Compound; Space group; Case; Theory; V/N [A^3/atom]; measured
rock-salt OSr; Fm-3m, no. 225; -; rev-vdW-DF2; 17.2; volume = 14.99 Å³/atom (diffraction)
In2Se2SnTe2; Imm2, no. 44; -; PBEsol; 28.1; -
In6AlP5Sb2; R3m; +1.2% biaxial strain in the (0001) plane; r2SCAN; 27.9; -
HgMg2SeTe2; C222, no. 21; -; r2SCAN; 28.4; -
ordered Hf0.75Zr0.25S2; Pmmm, no. 47; -; PBEsol; 19.3; -
TaNbN2; P-3m1; -0.75% biaxial strain in the (11-20) plane; optB88-vdW; 10.9; -
GaAlTe2; P-6m2; -; rev-vdW-DF2; 31.0; -
Ta3Cu2 intermetallic; I4/mmm, no. 139; -; r2SCAN; 15.6; -